Calculated properties

Task: estimate the r²SCAN result for KLaS2 (space group R-3m).
Answer: average volume per atom 29 A^3/atom
Experiment gives it a volume of 28.79 Å³/atom (300 K, diffraction).

Task: estimate the r²SCAN result for EuThF6 (space group P-6m2).
Answer: average volume per atom 14 A^3/atom

Task: estimate the r²SCAN+rVV10 result for La2IrGe2 (space group Cmcm).
Answer: average volume per atom 24 A^3/atom

Q: What does r²SCAN+D4 give for Al2TeSe (space group P-3m1)?
A: The average volume per atom is 28 A^3/atom.